DFT results

Calculations on hexagonal Ca1 Rh1 V9 (P6₃/mmc) with PBE yield a unit-cell parameter a of 6.847 Å and a unit-cell edge length c of 8.856 Å. With PBEsol, we obtain for rhombohedral ordered LiTa₀.₅Nb₀.₅O₃ (R3) (-2% uniaxial strain parallel to [0001]) a unit-cell parameter a of 5.168 Å, a unit-cell edge length c of 13.52 Å, a crystallographic density Dx of 6.114 g cm⁻³, a mean nearest-neighbour distance of 1.933 Å, a smallest first-neighbour distance of lithium of 2.034 Å and a longest Li–X distance (X = first-shell neighbor) of 2.275 Å. Calculations on tetragonal Cu2 In1 Se4 Tl1 (I4̄) (-1.2% uniaxial strain parallel to [001]) with PBE yield a unit-cell parameter a of 5.938 Å, a unit-cell edge length c of 11.79 Å, a crystallographic density Dx of 6.091 g cm⁻³, a mean nearest-neighbour distance of 2.505 Å, a smallest first-neighbour distance of copper of 2.439 Å and a longest Cu–X distance (X = first-shell neighbor) of 2.447 Å. With PBE+D3(BJ), we obtain for MoReTe4 (P-6m2) a unit-cell parameter a of 3.536 Å, a unit-cell edge length c of 13.41 Å, a crystallographic density Dx of 9.062 g cm⁻³ and a mean nearest-neighbour distance of 2.706 Å. Calculations on CdZnTe2 (R3m) (at 1 GPa) with PBE yield a unit-cell parameter a of 4.480 Å, a unit-cell edge length c of 22.11 Å, a crystallographic density Dx of 5.614 g cm⁻³, a mean nearest-neighbour distance of 2.705 Å, a smallest first-neighbour distance of zinc of 2.655 Å and a longest Zn–X distance (X = first-shell neighbor) of 2.709 Å. Calculations on orthorhombic Nb1 Si1 (Cmmm) with r2SCAN yield a unit-cell parameter a of 3.559 Å, a lattice parameter b of 4.683 Å, a unit-cell edge length c of 3.765 Å, a crystallographic density Dx of 6.403 g cm⁻³ and a mean nearest-neighbour distance of 2.590 Å. Calculations on YSc3In2N6 (Cm) (-0.75% uniaxial strain along [100]) with PBE yield a unit-cell parameter a of 14.29 Å, a lattice parameter b of 3.309 Å, a unit-cell edge length c of 6.530 Å, a crystallographic density Dx of 5.920 g cm⁻³, a mean nearest-neighbour distance of 2.255 Å and a smallest first-neighbour distance of indium of 2.283 Å. Calculations on TiNiSi4 (Amm2) with r2SCAN yield a unit-cell parameter a of 3.583 Å, a lattice parameter b of 3.534 Å, a unit-cell edge length c of 12.54 Å, a crystallographic density Dx of 4.576 g cm⁻³, a mean nearest-neighbour distance of 2.441 Å and a smallest first-neighbour distance of nickel of 2.416 Å. With PBE, we obtain for rhombohedral Fe2 O6 Pb1 Zr1 (R3) (-1% uniaxial strain parallel to [0001]) a unit-cell parameter a of 5.467 Å, a unit-cell edge length c of 14.16 Å, a crystallographic density Dx of 6.880 g cm⁻³, a mean nearest-neighbour distance of 2.028 Å, a smallest first-neighbour distance of iron of 1.934 Å and a longest Fe–X distance (X = first-shell neighbor) of 2.145 Å. Calculations on MgZnO2 (R-3m) (-1.5% uniaxial strain along [0001]) with PBEsol yield a unit-cell parameter a of 3.018 Å, a unit-cell edge length c of 14.40 Å, a crystallographic density Dx of 5.336 g cm⁻³, a mean nearest-neighbour distance of 2.106 Å, a smallest first-neighbour distance of oxygen of 2.097 Å and a longest O–X distance (X = first-shell neighbor) of 2.135 Å. Calculations on orthorhombic ordered TiSi₀.₅Ge₀.₅ (Pmmm) (ε_biax = +1% in the (001) plane) with PBE yield a unit-cell parameter a of 3.699 Å, a lattice parameter b of 3.821 Å, a unit-cell edge length c of 4.387 Å, a crystallographic density Dx of 5.262 g cm⁻³, a mean nearest-neighbour distance of 2.659 Å and a smallest first-neighbour distance of germanium of 2.659 Å. With r2SCAN, we obtain for CuAu-ordered Ga₀.₅In₀.₅Sb (P4̄m2) (at 1.5 GPa) a unit-cell parameter a of 4.435 Å, a unit-cell edge length c of 6.309 Å, a crystallographic density Dx of 5.728 g cm⁻³, a mean nearest-neighbour distance of 2.691 Å and a ⟨d⟩ from the Sb site to its 4 NNs of 2.723 Å. Experiment gives Ti2AlC (P63/mmc) at ambient pressure a = 3.063, c = 13.645 Å (powder, X-ray diffraction) and a density of 4.11 g/cm³. Calculations on Ti₂AlC MAX phase (P6₃/mmc) (at 9 GPa) with PBE yield a unit-cell parameter a of 3.010 Å, a unit-cell edge length c of 13.46 Å, a crystallographic density Dx of 4.238 g cm⁻³, a mean nearest-neighbour distance of 2.265 Å, a smallest first-neighbour distance of aluminum of 2.818 Å and a longest Al–X distance (X = first-shell neighbor) of 3.010 Å. With PBEsol, we obtain for orthorhombic ordered CsSn₀.₅Ge₀.₅Br₁.₅Cl₁.₅ (Pmmm) (ε_biax = -1.5% in the (001) plane) a unit-cell parameter a of 5.395 Å, a lattice parameter b of 5.549 Å, a unit-cell edge length c of 10.75 Å, a crystallographic density Dx of 4.145 g cm⁻³, a mean nearest-neighbour distance of 2.901 Å and a smallest first-neighbour distance of chlorine of 2.601 Å. With PBE, we obtain for TiWCo4 (F-43m) (+1.5% biaxial strain in the (111) plane) a unit-cell parameter a of 6.662 Å, a crystallographic density Dx of 10.50 g cm⁻³, a mean nearest-neighbour distance of 2.461 Å, a smallest first-neighbour distance of titanium of 2.728 Å, a longest Ti–X distance (X = first-shell neighbor) of 2.891 Å and an out-of-plane strain normal to (111) of -1.034 %. Calculations on monoclinic Au1 In4 (C2/m) (ε_biax = -1% in the (100) plane) with PBEsol yield a unit-cell parameter a of 6.232 Å, a lattice parameter b of 3.517 Å, a unit-cell edge length c of 10.96 Å, a crystallographic density Dx of 9.234 g cm⁻³, a mean nearest-neighbour distance of 2.906 Å and a smallest first-neighbour distance of gold of 2.790 Å. In experiments on unstrained O5 Ta2 (phase not stated), the density is 8.2 g/cm³ (printed as specific gravity). Calculations on orthorhombic O5 Ta2 (Pmm2) (+1% uniaxial strain parallel to [001]) with r2SCAN yield a unit-cell parameter a of 3.833 Å, a lattice parameter b of 7.294 Å, a unit-cell edge length c of 6.260 Å, a crystallographic density Dx of 8.386 g cm⁻³, a mean nearest-neighbour distance of 1.936 Å and a smallest first-neighbour distance of tantalum of 1.922 Å. Experiment gives BN (P63mc) a = 2.55 Å (wurtzite, 300 K) and a density of 3.487 g/cm³ (wurtzite). With PBEsol, we obtain for w-BN (P63mc) a unit-cell parameter a of 2.542 Å, a unit-cell edge length c of 4.204 Å, a crystallographic density Dx of 3.502 g cm⁻³, a mean nearest-neighbour distance of 1.560 Å, a smallest first-neighbour distance of nitrogen of 1.560 Å and a longest N–X distance (X = first-shell neighbor) of 1.574 Å. Calculations on monoclinic V2 W3 (C2/m) (+1.2% uniaxial strain parallel to [001]) with PBEsol yield a unit-cell parameter a of 12.54 Å, a lattice parameter b of 4.326 Å, a unit-cell edge length c of 2.733 Å, a crystallographic density Dx of 14.80 g cm⁻³, a mean nearest-neighbour distance of 2.599 Å and a smallest first-neighbour distance of vanadium of 2.585 Å. With PBEsol, we obtain for tetragonal Cu6 Se8 Ta1 V1 (P4̄m2) (ε_biax = +1% in the (001) plane) a unit-cell parameter a of 7.940 Å, a unit-cell edge length c of 5.537 Å, a crystallographic density Dx of 5.923 g cm⁻³, a mean nearest-neighbour distance of 2.392 Å, a smallest first-neighbour distance of copper of 2.387 Å and a longest Cu–X distance (X = first-shell neighbor) of 2.441 Å. With PBE+U, we obtain for cubic Ag1 F6 Mn1 Rb2 (Fm3̄m) a unit-cell parameter a of 8.749 Å. Calculations on orthorhombic ordered In₀.₅Ga₀.₅P (Pmn2₁) (-2% uniaxial strain parallel to [100]) with PBEsol yield a unit-cell parameter a of 3.909 Å, a lattice parameter b of 8.023 Å, a unit-cell edge length c of 5.703 Å, a crystallographic density Dx of 4.577 g cm⁻³, a mean nearest-neighbour distance of 2.392 Å and a smallest first-neighbour distance of indium of 2.507 Å. Calculations on rhombohedral ordered Sc₀.₇₅In₀.₂₅N (R3̄m) (-1.5% uniaxial strain parallel to [0001]) with PBEsol yield a unit-cell parameter a of 3.217 Å, a unit-cell edge length c of 30.63 Å, a crystallographic density Dx of 5.548 g cm⁻³, a mean nearest-neighbour distance of 2.240 Å, a smallest first-neighbour distance of nitrogen of 2.220 Å and a longest N–X distance (X = first-shell neighbor) of 2.297 Å. With PBE+U, we obtain for monoclinic Li1 O15 V6 (Cm) a unit-cell parameter a of 15.89 Å, a lattice parameter b of 3.667 Å, a unit-cell edge length c of 10.30 Å and an angle β between the conventional lattice vectors a and c of 109.8 degrees. With r2SCAN, we obtain for monoclinic Cd2 Pb1 Sn1 Te8 Zn4 (Pm) a unit-cell parameter a of 8.857 Å, a lattice parameter b of 4.444 Å, a unit-cell edge length c of 13.44 Å, a crystallographic density Dx of 5.816 g cm⁻³, a mean nearest-neighbour distance of 2.721 Å and an angle β between the conventional lattice vectors a and c of 98.38 degrees. With PBEsol, we obtain for tetragonal Ba1 Nb2 O6 Sn1 (P4/mmm) a unit-cell parameter a of 4.054 Å, a unit-cell edge length c of 8.092 Å, a crystallographic density Dx of 6.714 g cm⁻³, a mean nearest-neighbour distance of 2.187 Å, a smallest first-neighbour distance of tin of 2.844 Å and a longest Sn–X distance (X = first-shell neighbor) of 2.867 Å. Calculations on trigonal C1 Ge1 Si1 Sn1 (P3m1) (at 12 GPa) with PBEsol yield a unit-cell parameter a of 3.313 Å, a unit-cell edge length c of 20.43 Å, a crystallographic density Dx of 5.936 g cm⁻³, a mean nearest-neighbour distance of 2.085 Å, a smallest first-neighbour distance of silicon of 1.774 Å and a longest Si–X distance (X = first-shell neighbor) of 1.871 Å. In the lab, unstrained Cr1 N3 Sr3 (P63/m) shows a = 7.724, c = 5.249 Å (single crystal, single-crystal X-ray diffraction). Calculations on hexagonal Cr1 N3 Sr3 (P6₃/m) (+1% uniaxial strain parallel to [0001]) with PBE yield a unit-cell parameter a of 7.795 Å, a unit-cell edge length c of 5.305 Å, a crystallographic density Dx of 4.246 g cm⁻³, a mean nearest-neighbour distance of 2.146 Å, a smallest first-neighbour distance of nitrogen of 1.728 Å and a longest N–X distance (X = first-shell neighbor) of 1.728 Å. Calculations on hexagonal Cd1 Mg10 Pb1 (P6̄2m) with PBEsol yield a unit-cell parameter a of 5.512 Å, a unit-cell edge length c of 10.28 Å, a crystallographic density Dx of 3.455 g cm⁻³ and a mean nearest-neighbour distance of 3.126 Å. Measurements on Ge2N2O (Cmc21) find a = 9.312, b = 5.755, c = 5.105 Å (time-of-flight neutron diffraction, on the paper's own axes). Calculations on Ge2N2O (Cmc21) (+1% biaxial strain in the (001) plane) with PBE yield a unit-cell parameter a of 9.554 Å, a lattice parameter b of 5.908 Å, a unit-cell edge length c of 5.182 Å, a crystallographic density Dx of 4.298 g cm⁻³, a mean nearest-neighbour distance of 1.819 Å and a smallest first-neighbour distance of germanium of 1.797 Å. With PBEsol, we obtain for In4O4SSe (Pmmm) (+1% biaxial strain in the (001) plane) a unit-cell parameter a of 3.639 Å, a lattice parameter b of 4.141 Å, a unit-cell edge length c of 11.67 Å, a crystallographic density Dx of 5.989 g cm⁻³, a mean nearest-neighbour distance of 2.271 Å and a smallest first-neighbour distance of indium of 2.174 Å. With PBE+U, we obtain for Li3Co3OF7 (Cm) a unit-cell parameter a of 10.36 Å, a lattice parameter b of 6.105 Å, a unit-cell edge length c of 6.011 Å and an angle β between the conventional lattice vectors a and c of 124.6 degrees.